* MoW (space group Pm-3m), on the lattice of NbW: PBE (remark: doubtful) average electron speed at the Fermi level 5.330 10⁵ m/s
* MnYbO2 (space group R-3m, #166): PBE (remark: not the ground state; 4f levels left out) calculated bandgap 0.45 eV
* Al5Lu (space group P6/mmm, #191): PBE ρ 4.552 g cm⁻³, average nearest-neighbour interatomic distance 2.780 Å, lattice parameter along the a axis 5.439 Å, unit-cell edge length c 4.413 Å, d_avg (Al site to first-shell neighbours) 2.712 Å
* ordered Sn0.25Si0.25Ge0.5 (space group I-42d, #122), -1.5% (001) biaxial strain: PET-OMAD-S (machine-learned potential) atomic volume 24.2 Å³ per atom
* nickel monosilicide (space group Pmmn, #59), biaxially strained by +3.6% in the (010) plane, cell otherwise fixed: PBEsol average nearest-neighbour interatomic distance 2.401 Å, minimum distance from Ni to its nearest neighbors 2.401 Å, longest Ni bond length in the first coordination shell 2.430 Å
* Ga2InP3 (space group I-4m2, #119), with the lattice vectors of InGa2As3: PET-OMat-S (machine-learned potential) incompressibility 35 GPa
* Al2CuB6 (space group R-3m, #166): MACE-MPA-0 (machine-learned potential) (remark: without LO-TO splitting) maximum zone-center phonon frequency (no LO-TO splitting) 626 1/cm
* Sn2CoAu (space group R3, #146): PBE formation energy per atom -0.08 eV atom⁻¹
* Mg3Zn2O5 (space group R-3m), -4.5% biaxial strain in the (0001) plane: B3LYP+D3(BJ)-ATM calculated bandgap 4.59 eV
* NiAs-type molybdenum mononitride (space group P6_3/mmc, #194): LDA atomic volume 9.7 Å³ per atom [lab value: MoN (P63mc): volume 10.01 Å³/atom (diffraction)]
* VAsH (space group P3m1, #156): PBE+D3(BJ) formation energy per atom 0.02 eV atom⁻¹
* Ga2SeS, sheet: SevenNet-l3i5+D3(BJ) (machine-learned potential) (remark: without LO-TO splitting) maximum zone-center phonon frequency (no LO-TO splitting) 309 1/cm
* beta-InSe (space group P63/mmc): PBE+D3 c33 38.93 GPa, c44 8.49 GPa
* CsCl-type PdMg: EAM (force field) atomic volume 18.0 Å³ per atom [lab value: volume 15.78 Å³/atom (diffraction)]
* SnHfO4 (space group P-4m2, #115), at 20 gigapascals: HSE06@PBE calculated E_g (direct) 4.045 eV
* 2H-tungsten telluride (space group P6_3/mmc, #194): r2SCAN+rVV10 atomic volume 25.7 Å³ per atom